Simulation summary

formula & space group & system & method & result & experiment \\
\hline
LaAl₃C₃ & P6₃/mmc & - & PET-MAD-S 1.6 (machine-learned potential) & G_Hill 114.3 GPa; polycrystalline Young's modulus (Hill) 269.4 GPa; elastic tensor component C11 286.1 GPa; elastic tensor component C12 63.61 GPa; elastic tensor component C13 63.79 GPa; elastic tensor component C33 299.5 GPa & - \\
VSi₄C₅ & R3m & - & DFT (PBE) & near-Fermi-level density of states (DOS, window half-width ≈ 0.2 eV) 0.209 states/eV per atom; spin polarization near EF -22.97 %; largest single-site spin moment (m_max) 0.498 Bohr magnetons & - \\
MgHg₃Zn₂S₆ & P3m1 & [0001] axis strained uniaxially by -2.25% & MACE-MPA-0+D3(BJ) (machine-learned potential) & atomic volume 23 A^3/atom & - \\
GaAl₃O₆ & R3 & - & DFT (LDA) & calculated band gap 5.0 eV & GaAl3O6 (alloy, R-3c): band gap 7.88 eV (film, XPS energy-loss onset) \\